Simulation summary

ZnCdTe2 (space group P-4m2), at a pressure of 4.5 GPa | HSE06@PBE | calculated band gap 1.93 eV
SrMgZnN2 (space group P2/c) | PBE0 | calculated band gap 2.84 eV
CdIn2Se4 (cadmium indium selenide) (space group Fmm2) | HSEsol | calculated band gap 1.48 eV; vs expt.: CdIn2Se4 (P-42m): band gap 1.55 eV (photocurrent spectral response in a photoelectrochemical cell)
α-vanadium pentoxide (space group Pmmn) | DFT (PBEsol) | calculated band gap 1.82 eV; vs expt.: optical gap 2.3 eV (orthorhombic layered (Pmmn), single crystal, 300 K, transmission EELS)
Heusler Ni2MnSi | DFT (PBEsol) | calculated band gap 0.00 eV
SbAlSe2Te (space group R3m), on the lattice of SbScSe2Te | hybrid DFT (HSE06) | calculated band gap 0.66 eV
O (oxygen) (space group P3221) | HSE06@PBE | calculated band gap 6.10 eV
BaAl2ZrSe6 (space group I-42m) | DFT (LDA) | calculated band gap 0.00 eV
TlNbSn2 (space group P63mc) | DFT (PBE) | calculated band gap 0.00 eV
TlGaSeTe (space group Fmmm), uniaxial strain ∥ [100]: +1.6% | HSE06@PBE | calculated band gap 0.62 eV
cubic double perovskite BYNO | DFT (PBE) | calculated band gap 3.10 eV; vs expt.: band gap 3.8 eV (powder, diffuse reflectance)
Ge7Si (space group C2/m) | optB86b-vdW | calculated band gap 0.18 eV
Ga4N3As (space group P3m1), +1.5% uniaxial strain along [1-100] | optB88-vdW | calculated band gap 0.00 eV
Hg5SSe4 (space group R3m) | RPBE | calculated band gap 0.00 eV
Sb4Se3S3 (space group Pmn21), -0.8% biaxial strain in the (010) plane | PBE0@PBE | calculated band gap 1.96 eV; vs expt.: Sb4Se3S3 (alloy, Pnma): band gap 1.33 eV (nanostructure, optical absorption)
ZnSe (zinc selenide) (space group P63mc) | DFT (r2SCAN) | calculated band gap 1.88 eV; vs expt.: ZnSe (zincblende, F-43m): band gap 2.67 eV
3R-tungsten disulfide (space group R3m) | HSEsol | calculated band gap 1.51 eV; vs expt.: optical gap 2.07 eV (3R)
monoclinic indium germanate, at a pressure of 3 GPa | DFT (PBE) | calculated band gap 1.94 eV; vs expt.: In2Ge2O7 (C2/m) at ambient pressure: band gap 4.43 eV
rutile-type silica | TPSS | calculated band gap 5.27 eV; vs expt.: optical gap 8.75 eV (single crystal, 290 K, optical absorption threshold)
SnPbO2 (space group Cmc21), (001)-plane biaxial strain: +3% | vdW-DF-C09 | calculated band gap 1.30 eV
AuSe2NbO7 (space group Cmcm), in the AgSe2NbO7 lattice | B3LYP | calculated band gap 2.23 eV
BiSb3S6 (space group R3m) | PBE+D3(BJ) | calculated band gap 0.28 eV
ZrSe2, sheet | hybrid DFT (HSE06) | calculated band gap 1.05 eV
Mg2SiO4 (magnesium orthosilicate) (space group P63mc) | hybrid DFT (HSE06) | calculated band gap 4.41 eV; vs expt.: Mg2SiO4 (forsterite, Pnma): band gap 7.8 eV